DFT results

DFT-HSE06 gives Ge2ZrHfO6 [Pmm2] a calculated E_gap of 2.3 eV.
Experiment gives CoPt (P4/mmm) an ordered moment of 1.7 μB (powder, for Co, neutron diffraction). revPBE gives cubic CoPt [Pm-3m, cubic] a mean density of states in a window of roughly ±0.2 eV centred on EF of 1.621 states/eV per atom, a spin polarisation of the electronic states near the Fermi level of -87.31 % and a largest local magnetic moment (spin contribution) of 1.978 μ_B.